Simulation summary

r2SCAN+U run on MnI2 (I-42d) finished: average volume per atom = 41.9 Å³ per atom
r2SCAN run on Zr2PTe2 (R-3m, #166) finished: shear elastic modulus = 23 GPa, E = 56 GPa
r2SCAN run on RuRh4Ga5 (C2/m) finished: density ρ = 10.61 g/cm³, formation energy ΔEcp relative to the most competing phases = -1 meV per atom, atomisation energy per atom = 4.92 eV atom⁻¹, N(EF) = 0.19 per eV per atom
r2SCAN+D4 run on Li2YBiI6 (P21/m, #11) finished: density ρ = 4.86 g/cm³
r2SCAN run on Ni6B (Ccce, #68) finished: formation energy per atom = -0.04 eV atom⁻¹
r2SCAN run on ZnB2O4 (Pna21, #33) finished: net spin moment = 0.00 μB per atom
PBE run on Cr2BS4 (Fd-3m) finished: largest atom-resolved magnetic moment = 2.25 μB, μ_0M_s = 0.00 T, abs(P(EF)) = 0.0 %, ferromagnetic stabilization energy relative to the lowest competing magnetic order = -23 meV per magnetic atom
r2SCAN run on FrCuF3 (Pbcn, #60) finished: average volume per atom = 19.2 Å³ per atom
r2SCAN run on Ga6Te7I4 (Imm2, #44) finished: formation energy per atom = -0.46 eV atom⁻¹
r2SCAN run on Heusler Pd2HfAl finished: density ρ = 10.67 g/cm³, formation energy ΔEcp relative to the most competing phases = -2 meV per atom, atomisation energy per atom = 5.37 eV atom⁻¹, N(EF) = 0.55 per eV per atom
r2SCAN+rVV10 run on HfTiN2Cl2 (P21/m, #11) finished: density ρ = 5.01 g/cm³, formation energy ΔEcp relative to the most competing phases = 34 meV per atom, atomisation energy per atom = 5.97 eV atom⁻¹
r2SCAN+rVV10 run on Rb2NdScSe4 (R-3m, #166) finished: density ρ = 4.71 g/cm³, formation energy ΔEcp relative to the most competing phases = 26 meV per atom
HSE06 run on NiMnS2 (R-3m) finished: formation energy per atom = -0.96 eV atom⁻¹
r2SCAN run on Mg2Cu2ZnSi (Cmcm, #63) finished: formation energy per atom = -0.20 eV atom⁻¹
r2SCAN run on NiHfS2 (P3m1, #156), ISPIN = 1 finished: density ρ = 7.48 g/cm³, atomisation energy per atom = 5.55 eV atom⁻¹
r2SCAN run on Li2Ti6O13 (C2/m, #12) finished: average volume per atom = 12.4 Å³ per atom; vs measured: volume = 12.32 Å³/atom (diffraction)
rev-vdW-DF2 run on Dy2RuGa6 (Fm-3m, #225) finished: average volume per atom = 18.4 Å³ per atom
G0W0@r2SCAN run on Bi2Si2O7 (P-1, #2), start: r²SCAN finished: smallest vertical quasi-particle gap at the G₀W₀ level with an r²SCAN reference = 5.73 eV, direct QP gap minus fundamental QP gap (G_0W_0 from r2SCAN) = 0.08 eV
HSE06 run on MgO2 (Pa-3, #205) finished: net spin moment = 0.00 μB per atom
PBE run on CsB2F7 (C2, #5) finished: net spin moment = 0.00 μB per atom
r2SCAN run on Rb2MnCrO4 (I-4, #82) finished: average volume per atom = 17.0 Å³ per atom
HSE06 run on Ba2CoFeO6 (R-3m) finished: Heyd–Scuseria–Ernzerhof (HSE06) energy gap Eg = 1.61 eV
PBE run on MgHfO3 (Pnma, #62) finished: net spin moment = 0.00 μB per atom
HSE06 run on cubic perovskite AgMgF3 (Pm-3m) finished: calculated minimum direct band gap = 4.93 eV
PBE run on PrNi2Ge2 (I4/mmm, #139) finished: density ρ = 7.77 g/cm³, formation energy ΔEcp relative to the most competing phases = -57 meV per atom, N(EF) = 0.74 per eV per atom
r2SCAN+U run on Fe2Cr3O8 (P63mc, #186) finished: formation energy per atom = -2.03 eV atom⁻¹
r2SCAN run on SrZnSi2N4 (P6322, #182) finished: density ρ = 4.14 g/cm³, formation energy ΔEcp relative to the most competing phases = 5 meV per atom, atomisation energy per atom = 5.14 eV atom⁻¹
scattering in proportion to the density of states in r2SCAN with spin-orbit coupling run on Cs2NiAs2 (Cmcm), temperature: 300, doping: 20 finished: Seebeck coefficient at 300 K and an electron concentration of 10²⁰ cm⁻³ with a scattering rate proportional to the density of states = -138 μV/K, p-type Seebeck coefficient S (10²⁰ cm⁻³, 300 K, DOS-proportional scattering) = 302 μV/K
r2SCAN with spin-orbit coupling run on ZrRuTe (F-43m, #216) finished: r2SCAN spin splitting at the valence band maximum = 2 meV, valence-band-edge Rashba constant calculated with r²SCAN = 0.08 eV Å, r2SCAN spin splitting at the conduction band minimum = 0.000 meV, Rashba parameter at the conduction band minimum (r2SCAN) = 0.00 eV Å, valley splitting energy at the top of the valence band with the r2SCAN meta-GGA = 0.000 meV
r2SCAN run on YIrGa2 (P63/mmc) finished: density ρ = 9.29 g/cm³, atomisation energy per atom = 5.02 eV atom⁻¹, N(EF) = 0.52 per eV per atom
PBE run on ilmenite-type AgBiO3 finished: density ρ = 7.89 g/cm³, formation energy ΔEcp relative to the most competing phases = 83 meV per atom, atomisation energy per atom = 3.45 eV atom⁻¹, N(EF) = 0.23 per eV per atom; vs measured: density = 8.18 g/cm³ (ilmenite-type, 296 K, from unit cell, neutron powder diffraction)
r2SCAN run on Re2RuB2 (P63/mmc, #194) finished: density ρ = 14.81 g/cm³, formation energy ΔEcp relative to the most competing phases = 29 meV per atom, atomisation energy per atom = 7.03 eV atom⁻¹, N(EF) = 0.38 per eV per atom